DFT results

Task: estimate the r²SCAN+D3(BJ) result for TaMo₃Se₇Te (#156).
Answer: DOS near E_F (about ±0.4 eV) 0.222 states/eV per atom

Q: What does mBEEF give for Hf3Zr3GeSi2 (P-62m) (+1.5% biaxial strain in the (11-20) plane)?
A: The DOS near E_F (about ±0.2 eV) is 0.589 states/eV per atom.

Task: estimate the r²SCAN+D3(BJ) result for CBr₂Se₄ (#33) (-1.5% uniaxial strain along [010]) (remark: doubtful: it relaxed to a cell whose proportions differ from the given one's by over 8%).
Answer: theoretical smallest direct gap 1.676 eV

Task: estimate the MACE-MPA-0 (machine-learned potential) result for Mn₆Bi₂P (#189) (remark: without LO-TO splitting).
Answer: highest phonon wavenumber at q = 0 (without LO–TO splitting) 413 1/cm

Task: estimate the r2SCAN result for aluminum tetraoxycarbide (#36) (+1.5% uniaxial strain along [001], other dimensions held).
Answer: theoretical electronic band gap 4.26 eV

Q: What does HSEsol give for Li₉NO₃ (#221)?
A: The strong optical absorption onset E_onset at 10 μm⁻¹ is 5.101 eV, the R at 589 nm is 7.666 %, the real part of the complex refractive index at 589 nm is 1.766, the absorption index k at 589 nm is 0.000, the real part of the complex refractive index at 193 nm is 2.025 and the absorption index k at 193 nm is 0.408.

Experimentally, K2MoOCl5 (Pnma) has a volume of 25.21 Å³/atom (diffraction).
Q: What does HSE06 give for potassium oxopentachloromolybdate(V) (#107)?
A: The V/N is 26.9 Å³/atom.

Q: What does PBEsol give for MoMnIrGe (F-43m) (-2% uniaxial strain along [001]) (remark: doubtful)?
A: The V/N is 13.6 Å³/atom.

Task: estimate the PBEsol result for MnNi₇ (#139).
Answer: heat of formation -0.04 eV atom⁻¹

Q: What does r²SCAN+rVV10 give for MnP₂Se₂ (#164) (remark: doubtful: it relaxed to a cell whose proportions differ from the given one's by over 8%)?
A: The V/N is 21.4 Å³/atom.

Q: What does PET-OMAD-S (machine-learned potential) give for Zr2Ta2NbCo (C2/m) (+1% uniaxial strain along [001])?
A: The V/N is 18.2 Å³/atom.

Task: estimate the HSE06 result for HfAgSi₂ (#129).
Answer: V/N 16.7 Å³/atom